Computed values

PET-OMat-S (machine-learned potential) predicts that monoclinic Co2Ir2Ni (No. 8) has a G_VRH of 123.0 GPa, a Hill Young's modulus EH of 306.6 GPa, a highest zone-center phonon frequency of the computed cell of 232.1 1/cm, an Ir4Ni–Co4Ni mixing energy (I4/m endmembers as reference) of 15.01 meV/atom, an isotropic Poisson ratio (VRH) of 0.247 and a polycrystalline longitudinal elastic wave velocity vl of 4.919 km/s.
HISS gives monoclinic Mg2AgZn2Hg (No. 12) (+2.25% equibiaxial strain in (001)) a lowest q = 0 optical phonon frequency ν_opt (minus sign if imaginary) of 11.65 1/cm.
r²SCAN predicts that full-Heusler Co2MnGa (under uniaxial strain of +1.5% in the [111] direction) has a unit cell dimension a of 5.695 Å, a density ρ of 8.721 g/cm3, a mean nearest-neighbor separation of 2.456 Å, a shortest Ga–X distance (X in the first shell) of 2.456 Å, a longest Ga–X distance (X = first-shell neighbor) of 2.495 Å and an average Poisson strain of -0.255 %. In the lab, unstrained Co2MnGa (L21, Fm-3m) shows a = 5.77 Å (298 K).
TASK predicts that triclinic As2OSeS (No. 1) (-0.8% equibiaxial strain in (010)) has a calculated smallest direct gap of 1.560 eV.
GGA-PBEsol gives rhombohedral CsFeF6 (No. 166) a bulk modulus B of 13 GPa.
DD-RSH-CAM gives orthorhombic RbAgGaF5 (No. 47) a calculated VBM–CBM gap of 9.32 eV.
GGA-PBEsol predicts that scheelite SrWO4 (I41/a) (-1.5% uniaxial strain along [110]) has a strain energy of 1.037 meV/atom and a uniaxial normal stress (compression negative) of -1.522 GPa.
PET-OMAD-S+D3(BJ) (machine-learned potential) predicts that Zn5Se4Te (Imm2) has a mean atomic volume of 22.7 Å³/atom.
r²SCAN gives rhombohedral zinc germanium nitride (No. 160) a lowest q = 0 optical phonon frequency ν_opt (minus sign if imaginary) of 125.3 1/cm, an average lattice thermal conductivity at 300 K of 50.36 W m⁻¹ K⁻¹, a κL (⊥ c, 300 K) of 54.08 W m⁻¹ K⁻¹, a κL,c(300 K) of 42.91 W m⁻¹ K⁻¹ and a κl,avg (300 K, no isotope scattering) of 57.81 W m⁻¹ K⁻¹.
DFT-LDA predicts that monoclinic VH4O2Br2 (No. 12) (remark: not the ground state) has a largest atomic spin magnetic moment of 3.068 Bohr magnetons.
PET-MAD-S 1.6 (machine-learned potential) predicts that trigonal AlGa3P3Sb (No. 156) has a lowest q = 0 optical phonon frequency ν_opt (minus sign if imaginary) of 49.71 1/cm, an average lattice thermal conductivity at 300 K of 23.23 W m⁻¹ K⁻¹, a κL (⊥ c, 300 K) of 28.26 W m⁻¹ K⁻¹, a κL,c(300 K) of 13.17 W m⁻¹ K⁻¹ and a κl,avg (300 K, no isotope scattering) of 23.79 W m⁻¹ K⁻¹.
PET-OMAD-S (machine-learned potential) predicts that rhombohedral Sc2InAlN4 (No. 166) has a bulk modulus B of 204 GPa.
DFT-LDA predicts that MgGePN (I212121) has a mean atomic volume of 15.7 Å³/atom.
PET-OMAD-S (machine-learned potential) gives orthorhombic Ta2PdSi2 (No. 71) a formation enthalpy of -0.62 eV/atom.
r2SCAN+D3(BJ) gives hexagonal platinum(IV) sulfide (No. 186) (+0.8% equibiaxial strain in (0001)) a strain energy of 1.702 meV/atom and an average of the two in-plane principal stresses (tension taken as positive) of 1.805 GPa.
WC predicts that tetragonal AgBiF4 (No. 141) (+2.4% equibiaxial strain in (001)) has a calculated VBM–CBM gap of 3.09 eV.
DFT-LDA gives MgYPdRh (F-43m) a bulk modulus B of 122 GPa.
GGA-PBEsol predicts that orthorhombic CdZnGeO4 (No. 74) has an average electron effective mass of 0.19 mₑ.
rev-vdW-DF2 predicts that rhombohedral Y2Si (No. 166) (remark: without LO-TO splitting) has a highest-frequency Γ mode without LO–TO splitting of 266 1/cm.
HISS gives monoclinic NbSe2Br2 (No. 12) (at the lattice parameters of NbSe2I2) a calculated VBM–CBM gap of 2.39 eV.
MN12-L gives rhombohedral Ba2BiTaO6 (No. 148) (+2% equibiaxial strain in (10-10)) (remark: doubtful: the cells may differ in a second way, such as a distortion that only some of them made, so their differences needn't come from the stated change) a calculated smallest direct gap of 2.983 eV. As measured, Ba2BiTaO6 (R-3) has a band gap of 3.2 eV (film, 40 nm, optical absorption).
r²SCAN gives orthorhombic Ag3Sb (No. 59) (+1.5% equibiaxial strain in (010)) a mean atomic volume of 19.7 Å³/atom. When unstrained Ag3Sb (Pmmn) is measured, the volume is 19.03 Å³/atom (diffraction).
HSE gives rhombohedral ordered Sc0.5Al0.5N (No. 166) a calculated VBM–CBM gap of 1.89 eV.
r2SCAN+D3(BJ) predicts that 3R-molybdenum(IV) sulfide (under uniaxial strain of +1.5% in the [11-20] direction) has a lowest q = 0 optical phonon frequency ν_opt (minus sign if imaginary) of 286.5 1/cm.
GGA-PBEsol predicts that cubic InAuSn (No. 216) has a mean atomic volume of 24.0 Å³/atom.
OFR2 gives orthorhombic Ti2WAl3 (No. 65) a calculated VBM–CBM gap of 0.00 eV.
HSE gives orthorhombic Pd3Cu2Ge (No. 65) (uniaxially strained by -3% along [010], zero transverse strain) (remark: without LO-TO splitting) a highest-frequency Γ mode without LO–TO splitting of 229 1/cm.
MACE-MPA-0 (machine-learned potential) gives ScRh2NiB (P4/mmm) a G_VRH of 64.04 GPa, a Hill Young's modulus EH of 171.4 GPa, a second-order elastic constant C11 of 335.1 GPa, a second-order elastic constant C12 of 109.5 GPa, a second-order elastic constant C13 of 101.2 GPa and a second-order elastic constant C33 of 297.9 GPa.
PET-OMat-S (machine-learned potential) gives cubic ZrRuCoGa (No. 216) a formation enthalpy of -0.50 eV/atom.
GGA-PBEsol gives trigonal VMoN (No. 157) a DOS near EF (about ±0.2 eV) of 0.773 states/eV per atom.
r²SCAN predicts that In2GaN3 (P-3m1) (at 20 GPa) (remark: without LO-TO splitting) has a highest-frequency Γ mode without LO–TO splitting of 660 1/cm.
rev-vdW-DF2 gives WNbS2Se2 (R3m) a DOS near EF (about ±0.2 eV) of 0.479 states/eV per atom.